yttrium aluminum fluoride (YAlF6) (space group #91) by PBE0 => theoretical band gap 10.22 eV
Tl2Pb2Si2O7 (space group #164) by r²SCAN+rVV10 => magnetic moment 0.00 μB per atom
Ba2CdBi2 (space group Ibam) by PBE => magnetic moment 0.00 μB per atom
cesium magnesium iron oxide (Cs2MgFeO4) (space group #82) by r²SCAN+U => volume 18.2 Å³ per atom
lithium yttrium zirconium oxide (LiYZrO4) (space group #13) by HSE06 => theoretical band gap 6.19 eV
yttrium manganese germanide (YMnGe) (space group #129), transition: Néel by PBE force theorem => Curie-Weiss temperature by the force theorem 32 K
defect chalcopyrite HgIn2Se4, pH: 1, window: potential by a Pourbaix diagram (r²SCAN, with tabulated energies of ions and oxides) => largest driving force to decompose in water at pH 1 from −0.7 to 0.7 V 0.56 eV per atom, largest share of its atoms other than O and H that dissolve or leave as gas at pH 1 from −0.7 to 0.7 V 71 %, volume of the solids with oxygen that it turns into where it is least stable at pH 1 from −0.7 to 0.7 V, over its own 0.0, lowest potential at which it is stable in water of pH 1 -0.24 V, highest potential at which it is stable in water of pH 1 0.15 V
RaTiS3 (space group C2221) by r²SCAN+rVV10 => density 5.17 g/cm³, cohesive energy 5.13 eV/atom
lithium beryllium nitride (LiBeN) (space group #194) by r²SCAN+rVV10 => formation energy -0.99 eV per atom
PdPtS2 (space group Pmmm) by r2SCAN => magnetic moment 0.00 μB per atom
cesium lithium thallium fluoride (Cs2LiTlF6) (space group #225) by HSEsol => theoretical least direct gap 5.62 eV, theoretical band gap with spin-orbit coupling 5.59 eV, density 5.98 g/cm³, energy above competing phases 24 meV/atom
NSF (space group #1) by r²SCAN+D4 => magnetic moment 0.00 μB per atom
Na2Ti2Sb2O (space group #139) by r2SCAN => density 4.65 g/cm³, energy above competing phases -48 meV/atom, cohesive energy 4.03 eV/atom, states at Fermi level 0.05 per eV per atom
calcium germanide (CaGe) (space group #63) by r2SCAN => volume 24.6 Å³ per atom
cadmium nickel oxide (CdNi2O5) (space group #2) by r²SCAN+U => formation energy -0.90 eV per atom
manganese titanium molybdenum oxide (Mn2TiMoO6) (space group #146) by r²SCAN+U => theoretical least direct gap 1.48 eV
yttrium platinum germanide (YPt2Ge2) (space group #129) by r2SCAN => shear modulus 21 GPa, Young's modulus 59 GPa
cerium magnesium ruthenium boride (CeMgRu2B8) (space group #38) by r2SCAN => density 6.27 g/cm³, energy above competing phases 55 meV/atom, cohesive energy 6.08 eV/atom, states at Fermi level 0.23 per eV per atom
silver tin telluride (AgSnTe2) (space group #166) by r2SCAN => volume 27.8 Å³ per atom
radium erbium oxide (Ra3Er4O9) (space group #146) by HSE06 (remark: 4f levels left out) => theoretical least direct gap 4.67 eV
GaTeCl7 (space group P3) by rev-vdW-DF2 => density 2.51 g/cm³, energy above competing phases 24 meV/atom
MoNICl2 (space group #2), gap: HSE06, wavelength: 589, thickness: 500 by an independent-particle absorption spectrum (r²SCAN+D4, shifted to HSE06's gap) => theoretical height of the onset of absorption above the band gap 0.00 eV, spread of the onset of absorption between polarisations 0.13 eV, absorption coefficient at 589 nm 27.07 per μm, limiting solar efficiency of a film 500 nm thick 31.5 %, refractive index at 589 nm 2.14, birefringence at 589 nm 1.458
NbBe3 intermetallic (space group #166) by r2SCAN => density 4.74 g/cm³, cohesive energy 4.72 eV/atom, states at Fermi level 0.29 per eV per atom; vs observed: density 4.726 g/cm³ (X-ray density)
cesium chromium oxide (Cs2CrO4) (space group #11) by r2SCAN => density 3.73 g/cm³, energy above competing phases 30 meV/atom, cohesive energy 4.45 eV/atom; vs observed: Cs2CrO4 (orthorhombic, Pnma): density 4.237 g/cm³ (298 K)
KHfAsTe (space group #160) by PBE => volume 29.2 Å³ per atom
TiVC2 (space group R-3m), temperature: 3200 by PET-MAD corrected by r²SCAN, by classical dynamics at 300 K => linear thermal expansion at 300 K in dynamics under a potential corrected by DFT 8.9 10⁻⁶/K
silver selenide (Ag2Se) (space group #14) by r2SCAN => formation energy -0.12 eV per atom; vs observed: Ag2Se (P212121): formation enthalpy -43 kJ/mol (298 K, thermochemical tables)
Na3SbS4 (space group #217) by AFQMC on the volume (with the RPA's size correction and r²SCAN+rVV10's curve) => volume by AFQMC 22.63 Å³ per atom, bulk modulus by AFQMC 27 GPa; vs observed: Na3SbS4 (P-421c): volume 23.39 Å³/atom (diffraction)
cesium chromium fluoride (CsCr2F6) (space group #2) by r²SCAN+U => spin polarisation of a current along its best direction 0.0 %, largest altermagnetic splitting 0.00 eV, mean altermagnetic splitting 0.000 eV, lead of the best altermagnetic order over the best other -8.2 meV per magnetic atom
chromium oxide (CrO2) (space group #166) by r²SCAN+U => largest atomic moment 1.93 μB, magnetisation 0.71 T, size of the spin polarisation at Fermi level 100 %, lead of parallel spins over the best other order 7 meV per magnetic atom; vs observed: CrO2 (rutile, P42/mnm): saturation magnetisation 0.647 T (293 K)
LiZrAsS (space group #160) by HSE06 => volume 19.4 Å³ per atom
scandium nickel aluminum silicide (Sc4NiAlSi4) (space group #59) by r2SCAN => theoretical band gap 0.00 eV